Simulation summary

DFT-PBEsol gives TiMo2 (I4/mmm) a DOS near E$_F$ (about ±0.2 eV) of 0.763 states/eV per atom, an average band velocity magnitude at E$_F$ of 4.996 10⁵ m/s, a Voigt–Reuss–Hill shear modulus of 93.72 GPa, a VRH Young's modulus of 244.8 GPa, a c$_{11}$ of 411.3 GPa and a c$_{12}$ of 105.8 GPa.
optB88-vdW gives Rb4IBr3 (Pm-3m) an electron band mass of 0.36 m₀.
In the lab, unstrained Hf (P63/mmc) shows an electron–phonon coupling constant of 0.34 (by McMillan's formula, from Tc and Debye temperature, mu* = 0.13). DFT-PBEsol gives hcp hafnium metal (sheared by +4.5% between the [0001] and [11$\bar{2}$0] axes) an electron-phonon mass enhancement parameter λ of 0.471 and an electron mean free path at room temperature of 4.382 nm.
DFT (LDA) gives cubic ZrPtGe (F$\bar{4}$3m, no. 216) a ΔH$_f$ of -1.05 eV/atom.
In experiments on CsF (Fm-3m), the highest zone-centre phonon is 127 cm⁻¹ (film, far-infrared transmission). DFT-PBEsol predicts that rock-salt caesium fluoride (Fm$\bar{3}$m, no. 225) (remark: without LO-TO splitting) has a highest phonon wavenumber at q = 0 (without LO–TO splitting) of 119 cm^-1.
DFT-PBEsol predicts that NbRu3Al2 (P-3m1) has a DOS near E$_F$ (about ±0.2 eV) of 0.450 states/eV per atom, a Voigt–Reuss–Hill shear modulus of 115.3 GPa, a VRH Young's modulus of 297.9 GPa, a c$_{11}$ of 399.6 GPa, a c$_{12}$ of 154.8 GPa and a c$_{13}$ of 163.2 GPa.
SevenNet-0 (machine-learned potential) gives trigonal ZrTi$_2$C$_3$ (P$\bar{3}$m1, no. 164) a mean atomic volume of 11.2 Å^3/atom.
DFT-PBEsol gives orthorhombic HfTiSi$_4$ (F222, no. 22) a mean atomic volume of 14.8 Å^3/atom.